Calculated properties

rVV10 predicts that C14H20AgF12N2O2 (P2/c, #13) has a Hill-averaged shear modulus G_H of 5.90 GPa, a Hill-averaged Young's modulus of 14.87 GPa and a ν_H of 0.260.
GGA-PBEsol predicts that dipalladium silicide (Fm-3m, #225) has a lowest zone-center optical phonon frequency (negative if imaginary) of 194.4 cm⁻¹.
LAK predicts that calcium metavanadate (P-31m, #162) (remark: doubtful: it includes the strain energy of another functional's geometry) has a heat of formation of -2.80 eV atom⁻¹. Experimentally, CaV2O6 (C2/m) has a formation enthalpy of -2335.5 kJ/mol (298 K).
HSE gives ilmenite-type ZnSiO3 (R-3) (+1.2% uniaxial strain along [0001]) an atomic volume of 9.1 Å^3/atom. As measured, unstrained ZnSiO3 (C2/c) has a volume of 11.05 Å³/atom (diffraction).
mBEEF predicts that TiRuSi (P-62m, #189) has a heat of formation of -0.86 eV atom⁻¹.
r²SCAN predicts that Ru2RhNi2Ga5 (R-3m, #166) (-1% uniaxial deformation along [0001]) has a mean transverse normal strain of 0.288 %.
MACE-MPA-0 (machine-learned potential) predicts that KPbTa2O6 (Fm-3m, #225) has a longitudinal wave velocity of the polycrystalline aggregate of 5.625 km s⁻¹, an isotropic aggregate V_S of 3.040 km s⁻¹ and a Debye temperature from elastic wave velocities of 425.1 K.
r²SCAN gives HfV2C2 (C2) a heat of formation of -0.64 eV atom⁻¹.
r2SCAN-L gives NiFeSb2O8 (Cmmm, #65) an electronic density of states near the Fermi level (within about 0.4 eV) of 0.226 states/eV per atom, a spin polarisation in the vicinity of the Fermi level of -5.52 % and a largest atomic spin magnetic moment of 1.686 μB.
MS2 predicts that BaLaRu2O6 (P4/mmm, #123) (constrained to the BaLaFe2O6 lattice) (remark: doubtful: the cells may be in different spin or electronic states, so their differences needn't come from the stated change) has an electronic density of states near the Fermi level (within about 0.2 eV) of 0.804 states/eV per atom.
SevenNet-0 (machine-learned potential) predicts that HfZrCr6N8 (Fmmm) (remark: not the ground state) has a lowest zone-center optical phonon frequency (negative if imaginary) of -120.5 cm⁻¹.
GGA-PBEsol gives Ru5Au (P4/mmm, #123) (constrained to the Pt5Au lattice) a compression modulus of 161 GPa.